First-principles data

| Compound | Space group | Case | Method | Remark | Result | observed |
|---|---|---|---|---|---|---|
| Sn3Ge2SiN8 | Pm | neutral Sn-on-Ge antisite (site 2 of 2), 28-atom cell, from the pure elements | r²SCAN | - | E_form 1.27 eV | - |
| TaMoCN | P3m1 | neutral N vacancy, 36-atom cell | PBE | - | mean radial shift ⟨Δr⟩ of the defect's first neighbours (negative if inward) 0.061 Å; greatest distance moved by any host atom 0.089 Å | - |
| CrB-type CaSi | Cmcm | - | PBE | - | unit-cell parameter a 4.546 Å; unit-cell parameter b 10.75 Å; length of lattice vector c 3.897 Å; crystallographic density Dx 2.377 g/cm^3; mean nearest-neighbour distance 2.769 Å; minimum atomic pair distance r_min 2.450 Å | a = 4.59, b = 10.795, c = 3.91 Å (diffraction, on the paper's own axes), density = 2.39 g/cm³ |
| In5GaTe3Se3 | Cm | nanosheet, 1 layer | vdW-DF-C09 | - | electron affinity 4.02 eV | - |
| ordered WS0.5Se1.5 | Pmc21 | nanosheet, 2 layers | PBE+D3(BJ) | - | directionally averaged hole effective mass (harmonic mean) 1.085 m_e | - |
| TaVRu2 | P4/mmm | (110) surface, 4.1 Å film | r²SCAN | - | DOS within ~0.2 eV of EF 1.192 states/eV per atom | - |
| Al4P3N | P-43m | point defect Se_P, 1 in 12 | PBE | doubtful | net spin magnetic moment per cell 0.327 μB; largest on-site spin moment 0.007 μB | - |
| RhCo4 | Immm | (010) surface, 7.0 Å film | PBEsol | - | mean nearest-neighbour distance 2.393 Å; film thickness t from the outermost nuclear positions 5.212 Å; minimum atomic pair distance r_min 2.341 Å | - |
| ordered Si0.875Ge0.125 | P-43m | point defect As_Ge, 1 in 4 | PW91 | - | substitutional energy 0.43 eV | - |
| Pb3SnI8 | P2/m | nanosheet, 1 layer | PBE+D3(BJ) | - | IP 5.98 eV | - |
| ferroelectric NaNO2 | - | (110) surface, 5.9 Å film | PBE | - | calculated minimum direct band gap 2.644 eV | bulk NaNO2 (Imm2): optical gap = 3.14 eV (single crystal, 298 K, approximate, optical absorption edge) |
| Sn5ZnO6 | Pm | - | r²SCAN+D3(BJ) | - | average spacing between adjacent layers 4.776 Å | - |
| Al2O3 | - | (0001)-oriented slab, about 9 Å thick, with Ga for the outermost Al | PBEsol | - | electron affinity 2.46 eV | - |
| La3Pt3Bi4 | I-43d | - | r²SCAN | - | DOS within ~0.4 eV of EF 0.752 states/eV per atom | - |
| HgCdSTe | P3m1 | - | r²SCAN | - | volume per atom 30.6 A^3/atom | - |
| ordered Si0.5Ge2.5N4 | R-3m | - | MACE-MPA-0 (machine-learned potential) | - | bulk modulus K 206 GPa | - |
| M'-YTaO4 | P2/c | neutral point defect V_Y, 24-atom cell | PBE | - | net spin magnetic moment per cell 3 μB; largest on-site spin moment 0.428 μB | - |
| SiC | R3m | B substituting for Si, under +2% of biaxial strain in the (111) plane, 1 in 16 | PBEsol | - | unit-cell parameter a 3.144 Å; length of lattice vector c 7.446 Å; avg. dopant–NN distance (4 neighbors) 1.775 Å; change in average atomic volume -0.971 % | - |
| Sr2HfRuO6 | I4/m | - | HSE06 | - | largest on-site spin moment 1.170 μB | - |
| ordered W0.5Mo0.5N | Imm2 | (100) surface, 5.7 Å film | PBE | doubtful | DOS within ~0.2 eV of EF 0.374 states/eV per atom | - |
| rutile MoO2 | - | (001) surface, 8.0 Å film | PBE | doubtful: a missing or small moment may come from starting with too little spin, or none | E_surf 1.24 J/m² | - |
| Sc2InAlN4 | R-3m | - | PBEsol | - | directionally averaged hole effective mass (harmonic mean) 0.633 m_e; G_Hill 124.1 GPa; E_VRH 311.7 GPa; C11 408.7 GPa; C12 133.5 GPa | - |
| Rh2Ni3Al10 | P4/mmm | neutral Al vacancy (next to 6 Al and 4 Ni), 30-atom cell, from the pure elements | PBE | doubtful: it includes the strain energy of another functional's geometry | E_form 1.28 eV | - |
| InGa3Te2S2 | P3m1 | neutral point defect S_Te (site 1 of 2), 32-atom cell, from the pure elements | PBE+D4 | doubtful: it includes the strain energy of another functional's geometry | E_form -0.86 eV | - |